Computed values

| crystal | space group | method | volume [Å³/atom] | experiment |
|---|---|---|---|---|
| C₁₀H₁₀F₂S₂ | P-1, triclinic | r2SCAN+rVV10 | 10.0 | volume = 10.82 Å³/atom (296 K, diffraction) |
| CaNi₂Sn | R-3m, rhombohedral | DFT-r2SCAN | 19.8 | - |
| PtPS | Pbcn, orthorhombic | r2SCAN+rVV10 | 18.6 | - |
| MgTa₂Co₂ | P4/mbm, tetragonal | DFT-r2SCAN | 15.1 | - |
| Cu₂AuF₈ | P-1, triclinic | r2SCAN+U+rVV10 | 12.7 | - |
| Y3Cu | P4/mmm | DFT-r2SCAN | 27.3 | - |
| CsRbBeI₄ | P2₁/m, monoclinic | r2SCAN+rVV10 | 41.1 | - |
| Sc₃Fe₂Ge₄ | P-1, triclinic | DFT-r2SCAN | 17.2 | - |
| CsCuZnSe2 | Cmme | r2SCAN+rVV10 | 26.7 | - |
| Mg₄InGa | P4/mmm, tetragonal | DFT-r2SCAN | 24.2 | - |
| SrIn(BO₃)₂ | R-3, rhombohedral | DFT-r2SCAN | 12.5 | - |
| Ca3UZr2N6 | C2/m | DFT-r2SCAN | 13.8 | - |
| HfTaIr | Pmmn, orthorhombic | DFT-r2SCAN | 18.1 | - |
| C₃H₄BN₂Cl₃ | P-1, triclinic | r2SCAN+rVV10 | 13.0 | volume = 13.41 Å³/atom (173 K, diffraction) |
| Bi₂SnO₅ | Pnma, orthorhombic | DFT-r2SCAN | 15.3 | - |
| Rb₂ZrTiS₅ | Cmc2₁, orthorhombic | r2SCAN+rVV10 | 27.6 | - |